First-principles data

Experiment gives BaCuF4 (Cmc21) a = 4.476, b = 13.972, c = 5.551 Å (on the paper's own axes). BaCuF4 (Cmc2_1) (-1.5% equibiaxial strain in (001)) was studied in PBE, where its unit-cell parameter a equals 4.234 angstrom, its lattice constant b equals 14.42 angstrom, its lattice parameter c equals 5.910 angstrom, its calculated density equals 5.095 g/cc, its ⟨d_NN⟩ equals 2.115 angstrom and its minimum first-shell distance around Cu equals 1.969 angstrom. HNiS2 (Cmcm) was studied in PET-OMat-S (machine-learned potential), where its average volume per atom equals 14.3 Å³ per atom. Within B3LYP, ZrSnS2Se2 (P3m1) (cell parameters taken from TiSnS2Se2) is found to have a calculated band gap of 1.30 eV. Within r²SCAN+rVV10, W6PtAl (Pm-3) is found to have a DOS within ~0.2 eV of E_F of 0.390 states/eV per atom. Au3PS3 (R3c) (cell parameters taken from Ag3PS3) was studied in r2SCAN, where its ⟨d_NN⟩ equals 2.225 angstrom and its mean distance between the gold site and the 3 closest atoms equals 2.627 angstrom. Within PET-OMat-S (machine-learned potential), MgTiOs2C4 (P4mm) is found to have a formation energy of 0.45 eV atom⁻¹. Within PBE, Co4Hf4Ge7 (I4/mmm) (-1% biaxial strain in the (001) plane) is found to have a strain along the (001) plane normal of 0.553 %. Within PBEsol, zinc metastannate (C2/m) (uniaxially strained by +2% along [010]) is found to have an average volume per atom of 12.4 Å³ per atom.